Simulation summary

As2 Ga3 P1 in P3m1, No. 156, +1% [0001] uniaxial strain
functional: RS-DDH
computed minimum direct band gap: 1.286 eV

Ga3P2Sb in P-4m2
functional: HSE06
computed minimum direct band gap: 1.135 eV
experiment: Ga3P2Sb (alloy, F-43m): band gap 1.7 eV (film, spectroscopic ellipsometry)